LaAs$_{2}$ (001) (P2$_{1}$/c), thickness t = 20.3 Å; HSE06; theoretical minimum direct band gap: 0.903 eV
CdSnSb$_{2}$, thin film exposing the (110) face, approx. thickness 14 Å, P instead of the outermost Sb; r2SCAN; theoretical minimum direct band gap: 0.711 eV
PbI2 (P3m1), sheet, 2 layers; rVV10; theoretical minimum direct band gap: 2.296 eV; vs experiment: PbI2 (R-3m): band gap 2.98 eV (film, 1 layer, scanning tunnelling spectroscopy)
BeZnSe$_{2}$ (010) (Pmn2$_{1}$), thickness t = 7.6 Å; HSE06; theoretical minimum direct band gap: 3.570 eV
KInTe2 (I4/mcm); PBEsol; theoretical minimum direct band gap: 1.144 eV
GaAl$_{2}$Sb$_{3}$ (010) (Cc), thickness t = 6.5 Å; HSE06; theoretical minimum direct band gap: 0.743 eV
WSiC$_{2}$ (11$\bar{2}$0) (R3m), thickness t = 6.2 Å; r2SCAN; theoretical minimum direct band gap: 0.427 eV
KNCO (11$\bar{2}$0) (R3m), thickness t = 8.3 Å; HISS; theoretical minimum direct band gap: 6.234 eV
AuRhO$_{2}$ (10$\bar{1}$0) (P6$_{3}$/mmc), thickness t = 8.0 Å; HISS+SOC (remark: doubtful); theoretical minimum direct band gap: 1.562 eV
Ra$_{2}$MgF$_{6}$ (100) (I4/mmm), thickness t = 4.1 Å; HSE06; theoretical minimum direct band gap: 7.917 eV
CsMgBi (P4/nmm); PBEsol; theoretical minimum direct band gap: 0.643 eV
Fr$_{5}$HF$_{4}$ (110) (I4/m), thickness t = 13.7 Å; HSE12+SOC; theoretical minimum direct band gap: 3.837 eV
Rb2K2CdP2 (R-3m); r2SCAN; theoretical minimum direct band gap: 1.218 eV
ordered Cs$_{0.5}$Rb$_{0.5}$BiS$_{2}$ (100) (C2), thickness t = 11.8 Å; HSE06; theoretical minimum direct band gap: 2.732 eV
KCuTe (P6$_{3}$/mmc); HSE12s; theoretical minimum direct band gap: 1.731 eV
Ba2PdSe (R-3m), (11-20) surface, 9.1 Å film; r2SCAN; theoretical minimum direct band gap: 1.032 eV
columbite-type SnO$_{2}$ (110), thickness t = 7.3 Å; HSE06; theoretical minimum direct band gap: 3.178 eV; vs experiment: SnO2 (Pbcn): band gap 3.74 eV (film, optical transmission)
CaTi$_{2}$WO$_{8}$ (C2/m); HISS; theoretical minimum direct band gap: 4.430 eV; m$_{h}$* (harmonic average over directions): 1.906 m_0
GeSi$_{5}$ (010) (Pmn2$_{1}$), 11.6 Å film with H-terminated surfaces; HSEsol; theoretical minimum direct band gap: 1.496 eV
CdSn$_{4}$Te$_{5}$ (110) (I4/mmm), thickness t = 9.4 Å; HSE06; theoretical minimum direct band gap: 0.560 eV
Sr$_{2}$ZnO$_{3}$ (001) (C2/c), thickness t = 11.8 Å; r2SCAN+D3(BJ)-ATM; theoretical minimum direct band gap: 2.692 eV
BaCdBiF, thin film exposing the (100) face, approximately 9 Å thick, indexed in the ordered unit cell, with P on the outermost Bi sites; HISS; theoretical minimum direct band gap: 1.101 eV
Ga$_{3}$Al$_{2}$N$_{2}$As$_{3}$ (11$\bar{2}$0) (R3m), thickness t = 3.7 Å; r2SCAN; theoretical minimum direct band gap: 2.611 eV
WSSe (Pnma), sheet, 3 layers; r2SCAN; theoretical minimum direct band gap: 1.692 eV; vs experiment: WSSe (alloy, P63/mmc): optical gap 1.77 eV (1 layer, micro-photoluminescence peak)